First-principles data

| crystal | symmetry | system | theory | result | experiment |
|---|---|---|---|---|---|
| cubic Ba-Hf-Ir-Al compound BaHfIrAl | F-43m | - | DFT-HSE06 | theoretical smallest direct gap 1.173 eV; hole mass (harmonic mean over directions) 0.181 m_e | - |
| Cs2NaInI4 | P2/m | - | mBEEF | theoretical smallest direct gap 3.495 eV | - |
| CdZnS2 | Pmn21 | - | HSE03 | theoretical smallest direct gap 2.387 eV | - |
| tetragonal potassium cesium fluoride (KCs2F3) | I4/mmm | - | DFT-r2SCAN | theoretical smallest direct gap 3.535 eV | - |
| trigonal Al5AsInSb5 | P3m1 | +3% biaxial strain in the (11-20) plane | HISS | theoretical smallest direct gap 1.123 eV; energy relative to the unstrained cell 20.00 meV/atom; mean in-plane stress, positive in tension 3.591 GPa | - |
| hexagonal magnesium zinc oxide (MgZnO2) | P-6m2 | - | GLLB-SC | theoretical smallest direct gap 3.799 eV | MgZnO2 (alloy, P63mc): band gap 4.5 eV (film) |
| InAl2GaAs2Sb2 | Pm | +1.5% biaxial strain in the (010) plane | HISS+SOC | theoretical smallest direct gap 0.825 eV; energy relative to the unstrained cell 5.163 meV/atom; mean in-plane stress, positive in tension 2.028 GPa | - |
| Na2AgRhCl6 | R3 | - | DD-r2SCANH | theoretical smallest direct gap 4.990 eV | - |
| cubic scandium aluminum nitride (Sc3AlN4) | Pm-3m | at 4 GPa | DFT-r2SCAN | theoretical smallest direct gap 0.778 eV | - |
| rhombohedral S5SeZr3 | R3 | +1% biaxial strain in the (0001) plane, other dimensions held | r2SCAN+D3(BJ) | theoretical smallest direct gap 1.611 eV | - |
| InAl4PAs4 | R3m | +3% biaxial strain in the (0001) plane, other dimensions held | DFT-HSE06 | theoretical smallest direct gap 1.638 eV | - |
| orthorhombic aluminium monosulfide | Pnnm | - | DFT-PBEsol | theoretical smallest direct gap 1.899 eV | - |
| BaYAgS3 | Cmcm | - | DFT-r2SCAN | theoretical smallest direct gap 2.237 eV | - |
| rhombohedral Se5Sn3Te | R3 | - | r2SCAN+rVV10 | theoretical smallest direct gap 0.779 eV | - |
| rhombohedral strontium silver lead chloride (SrAg2PbCl6) | R-3 | +1.5% uniaxial strain along [1-100] | MN12-SX | theoretical smallest direct gap 4.740 eV | - |
| monoclinic sodium strontium lanthanum telluride (NaSr2LaTe4) | P2/m | - | RS-DDH+SOC | theoretical smallest direct gap 1.667 eV | - |
| monoclinic silver vanadium fluoride (AgVF6) | C2/m | - | DFT-HSE06 | theoretical smallest direct gap 2.115 eV | - |
| cubic BiGa4P3 | P-43m | - | TASK | theoretical smallest direct gap 0.847 eV | - |
| trigonal BaO8Sb2Zr | P-3m1 | on the lattice of BaZrP2O8 | HLE16 | theoretical smallest direct gap 3.522 eV | - |
| orthorhombic Hg4S3Se | Pmn21 | - | M06-2X | theoretical smallest direct gap 2.766 eV | - |
| trigonal IO6PtRb | P312 | +1.6% biaxial strain in the (11-20) plane | DFT-PBEsol | theoretical smallest direct gap 2.041 eV | - |
| trigonal rubidium tellurite | P321 | - | DFT-HSE06 | theoretical smallest direct gap 4.940 eV | - |
| antiperovskite Mg3NSb | - | at 10 GPa | DD-r2SCANH | theoretical smallest direct gap 1.609 eV | Mg3NSb (Pm-3m): smallest direct gap 1.3 eV (film, 295 K, optical absorption onset) |
| Mg2Si | Fm-3m | +2% uniaxial strain along [111], other dimensions held | DFT-HSE06 | theoretical smallest direct gap 2.339 eV; energy relative to the unstrained cell 3.127 meV/atom; uniaxial stress, positive in tension 2.322 GPa | unstrained Mg2Si (fluorite, Fm-3m): smallest direct gap 2.1 eV (Γ15 to Γ1 transition, from optical spectra) |
| monoclinic strontium scandium oxide (Sr2Sc2O5) | C2/m | at 10 GPa | GW (G0W0@r2SCAN) | theoretical smallest direct gap 5.347 eV | - |
| alpha-silver gallate | R-3m | +2% uniaxial strain along [11-20], other dimensions held | mTASK | theoretical smallest direct gap 2.873 eV | unstrained AgGaO2 (β, cristobalite structure, Pna21): band gap 2.18 eV |
| LuTaO4 | P2/c | +2.4% uniaxial strain along [010], other dimensions held | DFT-HSE06 | theoretical smallest direct gap 6.158 eV; energy relative to the unstrained cell 3.703 meV/atom; uniaxial stress, positive in tension 4.059 GPa | - |
| Pb2SeTe | R-3m | +1.5% biaxial strain in the (0001) plane | DFT-HSE06 | theoretical smallest direct gap 0.991 eV; energy relative to the unstrained cell 3.016 meV/atom; mean in-plane stress, positive in tension 0.997 GPa | unstrained PbSe0.5Te0.5 (alloy, Fm-3m): band gap 0.3 eV (300 K, optical gap) |
| monoclinic BiSbSe2Te | Cm | - | vdW-DF3-opt2 | theoretical smallest direct gap 0.554 eV | BiSbSe2Te (tetradymite solid solution, R-3m): band gap 0.3 eV (77 K, scanning tunneling spectroscopy) |
| orthorhombic beryllium zinc sulfide (BeZnS2) | Pmn21 | - | DD-r2SCANH | theoretical smallest direct gap 4.409 eV | - |
| monoclinic strontium yttrium fluoride (SrY2F8) | C2/m | - | HLE16 | theoretical smallest direct gap 8.306 eV | - |
| tetragonal Cs4CuO2RbTe | P4/mmm | +3.38% shear strain between [110] and [001] | GW (G0W0@r2SCAN) | theoretical smallest direct gap 1.724 eV | - |